## VS2, 2D sheet, in-plane strain: +1.6%, biaxial
PBEsol results
remark: doubtful: a missing or small moment may come from starting with too little spin, or none
density of electronic states g(E) within roughly 0.2 eV on either side of the Fermi level: 0.789 states/eV per atom

## MoN [P63/mmc], at 8 GPa
PBE results
density of electronic states g(E) within roughly 0.2 eV on either side of the Fermi level: 0.380 states/eV per atom

## TiSnS2Se2, sheet, on the lattice of HfSnS2Se2
LDA results
density of electronic states g(E) within roughly 0.2 eV on either side of the Fermi level: 0.195 states/eV per atom

## TaMoCo2 [Cmmm], +2.4% shear strain between [001] and [100]
PBE results
remark: doubtful: the k-mesh, or the interpolation on it, may be too coarse
density of electronic states g(E) within roughly 0.2 eV on either side of the Fermi level: 0.973 states/eV per atom
average Fermi velocity: 3.767 10⁵ m/s

## Ru2Si [P-62m], pressurized to 5 GPa
PBEsol results
density of electronic states g(E) within roughly 0.2 eV on either side of the Fermi level: 0.720 states/eV per atom

## L21 LaAg2In, biaxially strained by +1.5% in the (110) plane
r2SCAN results
density of electronic states g(E) within roughly 0.2 eV on either side of the Fermi level: 0.379 states/eV per atom
average Fermi velocity: 6.359 10⁵ m/s
strain energy per atom: 2.845 meV atom⁻¹
average in-plane stress (tensile positive): 1.266 GPa

## hcp Ru [P63/mmc]
r2SCAN results
density of electronic states g(E) within roughly 0.2 eV on either side of the Fermi level: 0.760 states/eV per atom
average Fermi velocity: 6.859 10⁵ m/s

## ZnGeN2 [P-6m2]
PBE+D3(BJ) results
density of electronic states g(E) within roughly 0.2 eV on either side of the Fermi level: 0.370 states/eV per atom
average Fermi velocity: 3.298 10⁵ m/s
elastic constant C11: 236.4 GPa
elastic constant C12: 268.2 GPa
elastic constant C13: -6.25 GPa
elastic constant C33: 85.98 GPa

## Mn2Sb [P4/nmm], +2.25% shear, axes [001] and [110]
PBEsol results
remark: not the ground state
density of electronic states g(E) within roughly 0.2 eV on either side of the Fermi level: 0.903 states/eV per atom
largest local spin magnetic moment μ_spin: 2.913 μ_B
strain energy per atom: 0.441 meV atom⁻¹
shear component of the stress tensor: 0.429 GPa
measured: unstrained Mn2Sb (Cu2Sb type, P4/nmm): ordered moment 3.87 μB (for Mn, M(II) site)

## RuCoPtSi6 [Imm2]
PBEsol results
density of electronic states g(E) within roughly 0.2 eV on either side of the Fermi level: 0.220 states/eV per atom

## TaWB2 [R-3m], same cell size and shape as TaWC2
PBE results
density of electronic states g(E) within roughly 0.2 eV on either side of the Fermi level: 0.317 states/eV per atom
average Fermi velocity: 5.491 10⁵ m/s

## TaWMoN3 [P3m1], biaxially strained by +2% in the (0001) plane
r2SCAN results
density of electronic states g(E) within roughly 0.2 eV on either side of the Fermi level: 0.471 states/eV per atom

## ordered W0.5Mo0.5Ni [Pmm2], biaxially strained by +0.8% in the (100) plane
PBEsol results
density of electronic states g(E) within roughly 0.2 eV on either side of the Fermi level: 0.850 states/eV per atom
strain energy per atom: 2.327 meV atom⁻¹
average in-plane stress (tensile positive): 3.828 GPa

## AuS2 [Fmmm]
LDA results
remark: doubtful: it relaxed to a cell whose proportions differ from the given one's by over 8%
density of electronic states g(E) within roughly 0.2 eV on either side of the Fermi level: 1.043 states/eV per atom
average Fermi velocity: 2.939 10⁵ m/s

## NdMn2Si2 [I4/mmm]
PBEsol+U results
density of electronic states g(E) within roughly 0.2 eV on either side of the Fermi level: 0.582 states/eV per atom
spin polarization near the Fermi level: -6.52 %
largest local spin magnetic moment μ_spin: 2.950 μ_B
measured: ordered moment 2.83 μB (for Nd, 1.6 K, neutron diffraction)

## FeSi [P213], same cell size and shape as RuSi
RPBE results
density of electronic states g(E) within roughly 0.2 eV on either side of the Fermi level: 0.893 states/eV per atom
spin polarization near the Fermi level: -75.65 %
largest local spin magnetic moment μ_spin: 1.217 μ_B

## beta-Sn, biaxially strained by -1% in the (001) plane
PW91 results
density of electronic states g(E) within roughly 0.2 eV on either side of the Fermi level: 0.493 states/eV per atom
average Fermi velocity: 12.45 10⁵ m/s
strain energy per atom: 1.925 meV atom⁻¹
average in-plane stress (tensile positive): -1.177 GPa

## HfNbN2 [P-3m1], same cell size and shape as HfZrN2
LAK results
remark: doubtful
density of electronic states g(E) within roughly 0.2 eV on either side of the Fermi level: 0.135 states/eV per atom

## AgCu5Sn2 [Pm], [001] axis strained uniaxially by +1.6%
PBE results
density of electronic states g(E) within roughly 0.2 eV on either side of the Fermi level: 0.273 states/eV per atom
strain energy per atom: 0.914 meV atom⁻¹
applied uniaxial stress (σ > 0 for tension): 1.191 GPa

## RuIrGeSi [P4mm]
PBE results
density of electronic states g(E) within roughly 0.2 eV on either side of the Fermi level: 0.499 states/eV per atom
average Fermi velocity: 4.729 10⁵ m/s

## PbCr2GeO6 [P4mm]
LDA results
density of electronic states g(E) within roughly 0.2 eV on either side of the Fermi level: 0.405 states/eV per atom
spin polarization near the Fermi level: 99.81 %
largest local spin magnetic moment μ_spin: 2.033 μ_B

## PtCoGeSi [Pmn21]
LAK results
density of electronic states g(E) within roughly 0.2 eV on either side of the Fermi level: 0.177 states/eV per atom

## MnTiPSb [P3m1], pressurized to 2 GPa
PBEsol results
density of electronic states g(E) within roughly 0.2 eV on either side of the Fermi level: 0.659 states/eV per atom
average Fermi velocity: 2.568 10⁵ m/s
spin polarization near the Fermi level: -36.04 %
largest local spin magnetic moment μ_spin: 2.425 μ_B

## CuZr [Pm-3m]
r2SCAN results
density of electronic states g(E) within roughly 0.2 eV on either side of the Fermi level: 1.344 states/eV per atom
average Fermi velocity: 3.044 10⁵ m/s